ReMg$_{3}$H$_{7}$ (P6$_{3}$/mmc, hexagonal)
functional: DFT (PBEsol)
theoretical bandgap energy: 2.56 eV

Al$_{8}$PtCo$_{2}$Fe (P4/mmm, tetragonal), at 4 GPa
functional: SCAN
theoretical bandgap energy: 0.00 eV

SnSiO$_{4}$ (Cmmm, orthorhombic), +2.4% biaxial strain in the (001) plane, other dimensions held
functional: DFT-LDA
theoretical bandgap energy: 1.39 eV

Ge$_{4}$SSe$_{3}$ (Pm, monoclinic), -1.5% uniaxial strain along [010]
functional: rev-vdW-DF2
theoretical bandgap energy: 0.78 eV
expt.: GeS0.25Se0.75 (alloy, Pnma): band gap = 1.27 eV (nanostructure, diffuse reflectance)